orthorhombic Sr₄SiGeO₈ (F222, #22) was studied in HSE06 hybrid DFT, where its atomic volume equals 16 Å3/atom.
orthorhombic VCrB₂ (vanadium chromium boride) (Amm2, #38) (at 2.5 GPa) was studied in HSE06 hybrid DFT, where its atomic volume equals 8 Å3/atom.
tetragonal Ba₂ScO₃Cl (P4/nmm, #129) was studied in MACE-MPA-0 (machine-learned potential), where its atomic volume equals 20 Å3/atom.
Within mBEEF, monoclinic PbSi₃C₃Sn (Pm, #6) is found to have an atomic volume of 16 Å3/atom.
Within vdW-DF-C09, cubic TiPdGe (titanium palladium germanide) (F4̄3m, #216) (+0.75% biaxial strain in the (110) plane) is found to have an atomic volume of 17 Å3/atom. Experiment gives unstrained TiPdGe (P-62m) a volume of 15.52 Å³/atom (293 K, diffraction).
Within MACE-MPA-0 (machine-learned potential), MgNi2Sb (Immm) is found to have an atomic volume of 15 Å3/atom. As measured, MgNi2Sb (Fm-3m) has a volume of 13.84 Å³/atom (diffraction).
Ba2Sr2ZnCd (Amm2) was studied in DFT (PBEsol), where its atomic volume equals 39 Å3/atom.
Within r²SCAN+rVV10, tetragonal Os-Ga-In compound OsGaIn (I4mm, #107) is found to have an atomic volume of 16 Å3/atom.
Within HSE06 hybrid DFT, Pd2Ni4ZnCd5 (I4/mmm) is found to have an atomic volume of 15 Å3/atom.
Within r²SCAN+D3(BJ), tetragonal Sn₄S₅ (tin sulfide) (I4/m, #87) (-1.2% biaxial strain in the (110) plane) is found to have an atomic volume of 24 Å3/atom.
Within HSE06 hybrid DFT, KAg2PTe4 (I-42m) is found to have an atomic volume of 33 Å3/atom.
Within DFT (PBEsol), rhombohedral RbIO₃ (R3m, #160) is found to have an atomic volume of 18 Å3/atom. In experiments on RbIO3 (Pm-3m), the volume is 18.47 Å³/atom (diffraction).
ZnNbF6 (P312) (+1.6% biaxial strain in the (0001) plane) was studied in PET-OMAD-S (machine-learned potential), where its atomic volume equals 13 Å3/atom.
orthorhombic La-Ce-Ir-Ga compound LaCeIr₂Ga₆ (Amm2, #38) was studied in OFR2, where its atomic volume equals 19 Å3/atom.
hexagonal CaAuAs (calcium gold arsenide) (P6₃mc, #186) was studied in DFT (PBEsol), where its atomic volume equals 22 Å3/atom.
Within MACE-MPA-0 (machine-learned potential), CaMgTe2 (R-3m) (-1.2% biaxial strain in the (0001) plane) is found to have an atomic volume of 29 Å3/atom.